YSc₄N₅ (R3̄m, no. 166) | DFT-PBEsol | atomic volume 11.8 Å³/atom
cubic K2TeBr6 (Fm-3m), -2% uniaxial strain along [001] | DFT-r2SCAN | atomic volume 34.5 Å³/atom; vs experiment: unstrained K2TeBr6 (Fm-3m): volume = 34.47 Å³/atom (diffraction)
YAg2Al2 (I4/mmm) | revTPSS | atomic volume 19.7 Å³/atom
Ti₃Se₅ (C2/c, no. 15), uniaxial strain ε = +2.4% along [010] | DFT-PBEsol | atomic volume 20.0 Å³/atom